Q: What does BEEF-vdW give for TiPtS3Te (space group #156)?
A: The formation energy from the elements is -0.76 eV/atom.

Q: What does evGW@r²SCAN give for MgMnSe2 (space group P-4m2) (+2% biaxial strain in the (001) plane)?
A: The calculated band gap Eg is 3.14 eV.

Task: estimate the PBEsol result for Hf5Mn4Ru (space group P4/mmm).
Answer: cell volume per atom 15.4 Å^3/atom

Q: What does HSE12s give for Pd4Ni4Pt (space group #139)?
A: The calculated band gap Eg is 0.00 eV.

Q: What does LDA give for Zr6MnSn2 (space group #189)?
A: The near-Fermi-level density of states (DOS, window half-width ≈ 0.2 eV) is 1.129 states/eV per atom.

Task: estimate the PBEsol result for In6N4PAs (space group #156).
Answer: Voigt–Reuss–Hill shear modulus 34.72 GPa, E_VRH 92.85 GPa, C11 141.9 GPa, C12 72.48 GPa, C13 65.40 GPa and C33 166.1 GPa

Task: estimate the WC result for RhCo (space group R-3m).
Answer: near-Fermi-level density of states (DOS, window half-width ≈ 0.2 eV) 1.570 states/eV per atom, mean Fermi velocity ⟨vF⟩ 3.521 10⁵ m/s, degree of spin polarisation around EF -12.45 % and largest local magnetic moment (spin contribution) 1.693 μB

Q: What does r²SCAN give for LaCu2BiO2Se2 (space group #35)?
A: The average electron effective mass is 0.44 m_0.

Task: estimate the HLE17 result for cesium orthovanadate (Cs3VO4) (space group #44) (lattice parameters set to Cs3TaO4 values).
Answer: calculated Eg^dir 3.983 eV

Q: What does SCAN+rVV10 give for dimanganese trioxide (Mn2O3) (space group #148) ((0001) biaxial strain, ε = -2%)?
A: The largest local magnetic moment (spin contribution) is 4.644 μB.
Experimentally, unstrained Mn2O3 (Pbca) has an ordered moment of 3.1 μB (for Mn, 2 K, neutron powder diffraction).

Task: estimate the MACE-MPA-0+D3(BJ) (machine-learned potential) result for Cs3BiO4 (space group #44).
Answer: formation energy from the elements -1.42 eV/atom

Task: estimate the PBEsol result for lithium barium orthosilicate (Li2BaSiO4) (space group #121) (lattice parameters set to Li2BaGeO4 values).
Answer: average nearest-neighbor distance ⟨dNN⟩ 1.904 Å and average of the 4 shortest interatomic distances from the Si site 1.665 Å

Task: estimate the PBEsol result for Ir2NiCuAl2 (space group P4mm).
Answer: near-Fermi-level density of states (DOS, window half-width ≈ 0.4 eV) 0.542 states/eV per atom

Q: What does PBEsol give for MoMnBr5 (space group #15)?
A: The largest local magnetic moment (spin contribution) is 4.092 μB.

Q: What does HSE06 give for lanthanum fluoride sulfide (LaSF) (space group #129) ((001) biaxial strain, ε = -0.5%)?
A: The calculated Eg^dir is 2.152 eV.
Measurements on unstrained LaSF (P4/nmm) find a band gap of 2.71 eV (powder, diffuse reflectance).

Task: estimate the r²SCAN result for InSc4N5 (space group #87) ((001) biaxial strain, ε = +0.75%).
Answer: calculated band gap Eg 1.32 eV

Q: What does revM11 give for InGaAl4Bi2Sb4 (space group #8)?
A: The calculated band gap Eg is 4.43 eV.

Q: What does MACE-MPA-0 (machine-learned potential) give for L12-ordered Fe3Pt ((111) biaxial strain, ε = -0.5%)?
A: The cell volume per atom is 13.0 Å^3/atom.
As measured, unstrained Fe3Pt (Pm-3m) has a volume of 12.97 Å³/atom (diffraction).

Task: estimate the MS-B86bl result for V2CO (space group #194) (+2.4% shear deformation between [0001] and [1-100]).
Answer: near-Fermi-level density of states (DOS, window half-width ≈ 0.2 eV) 0.544 states/eV per atom

Q: What does PBEsol give for cadmium telluride (CdTe) (space group #136) (+1.12% shear deformation between [001] and [110])?
A: The hole effective mass (harmonic mean over directions) is 0.208 m_0, the strain energy Es is 0.057 meV atom⁻¹ and the shear stress τ is 0.119 GPa.
Measurements on unstrained CdTe (F-43m) find a hole mass of 0.72 m_e.

Q: What does r²SCAN give for Cd5Hg2Se7 (space group #160)?
A: The cell volume per atom is 29.1 Å^3/atom.

Task: estimate the MGGAC result for CH8AsN3O4 (space group #14) (8 GPa).
Answer: calculated band gap Eg 5.03 eV

Task: estimate the TPSSh result for YSc4GaN6 (space group #156) (lattice parameters set to YSc4InN6 values).
Answer: calculated band gap Eg 1.02 eV

Task: estimate the WC result for NiO (space group Fm-3m) (+0.8% biaxial strain in the (001) plane) (remark: not the ground state).
Answer: near-Fermi-level density of states (DOS, window half-width ≈ 0.2 eV) 0.709 states/eV per atom, mean Fermi velocity ⟨vF⟩ 3.065 10⁵ m/s, degree of spin polarisation around EF -5.48 % and largest local magnetic moment (spin contribution) 1.299 μB
As measured, unstrained NiO (Fm-3m) has an ordered moment of 1.81 μB (single crystal, for Ni, form factor extrapolated to Q = 0, neutron diffraction).

Q: What does PBEsol give for BaAgAl6 (space group P4/mmm)?
A: The cell volume per atom is 21.1 Å^3/atom.

Task: estimate the PET-MAD-S 1.6 (machine-learned potential) result for MgHfPd2 (space group #65) (remark: without LO-TO splitting).
Answer: highest optical phonon frequency at Γ 266 cm-1

Q: What does PBEsol give for K3BSb2 (space group #15)?
A: The average electron effective mass is 0.73 m_0.

Task: estimate the HSE06 result for Pb2Cr3As2O2 (space group #119) ((001) biaxial strain, ε = -1%) (remark: doubtful).
Answer: magnetic moment per atom 0.40 Bohr magnetons per atom

Task: estimate the r²SCAN result for Rb2IrCl2Br4 (space group #139) (lattice parameters set to Cs2IrCl2Br4 values).
Answer: magnetic moment per atom 0.11 Bohr magnetons per atom

Q: What does PET-MAD-S 1.6+D3(BJ) (machine-learned potential) give for Cd2Zn2S3Se (space group R3m)?
A: The formation energy from the elements is -0.88 eV/atom.

Q: What does PBEsol give for Rh3Ni3Ru2Al8 (space group #123) (remark: without LO-TO splitting)?
A: The highest optical phonon frequency at Γ is 400 cm-1.

Q: What does HSE12s give for Ta2Nb7 (space group C2/m) (at 4 GPa)?
A: The cell volume per atom is 17.5 Å^3/atom.